DFT results

orthorhombic La₂MgS₄ (No. 62), 600 K / r2SCAN+rVV10 / cubic forces at classical thermal displacements percent of harmonic 28 / four phonon percent of heat carrying phonons scattering 13 / tunnelling percent of conductivity 18
rhombohedral PtTe (No. 166) / r2SCAN+rVV10 (remark: without LO-TO splitting) / highest zone-center phonon 174 cm⁻¹; vs experiment: PtTe (R-3m): highest zone-centre phonon = 185.1 cm⁻¹ (film, Raman)